Computed values

GaMn2V (Fm-3m) by BEEF-vdW (remark: doubtful) → magnetization M 1.0 μB per atom; vs expt.: saturation moment per atom 0.47 μB (polycrystal, 5 K, magnetometry)
Fe2BaH6 (P6/mmm) by HSE06 → magnetization M 0.6 μB per atom
Co6Ti7 (R-3m), (10-11)-oriented surface, d_slab = 4.2 Å by r²SCAN (remark: doubtful) → magnetization M 0.3 μB per atom
clinopyroxene manganese metagermanate, (001)-oriented surface, d_slab = 10.3 Å by LDA (remark: not the ground state) → magnetization M 1.0 μB per atom